1. Sr2FeTaO6 (space group P21/c): PBEsol+DMFT (remark: not the ground state) computed bandgap energy 3.3 eV [experiment: Sr2FeTaO6 (alloy, Pnma): band gap = 2.08 eV (nanostructure, diffuse reflectance)]
2. RbCrSe$_{2}$ (11$\bar{2}$0) surface (space group R3m, rhombohedral), 3.8 Å slab: HSE06 computed bandgap energy 0.0 eV
3. CaLaPTe (11$\bar{2}$0) surface (space group R3m, rhombohedral), 19.5 Å slab: HSE06 computed bandgap energy 1.3 eV
4. Cu$_{2}$GeSeTe$_{2}$ (space group Imm2, orthorhombic): TM computed bandgap energy 0.0 eV
5. PdAl, (110) film, about 10 Å thick, with In for the outermost Al: PBEsol computed bandgap energy 0.0 eV
6. La$_{2}$Sb (010) surface (space group Pnma, orthorhombic), 10.1 Å slab: HSE06 computed bandgap energy 0.0 eV [experiment: bulk La2Sb (I4/mmm): band gap = 0 eV (a metal, no gap)]
7. Hf$_{2}$TaSe$_{6}$ (space group C2/m, monoclinic): HSE06+D3(BJ) computed bandgap energy 0.0 eV
8. SrVO3 (space group P21/m): LDA computed bandgap energy 0.0 eV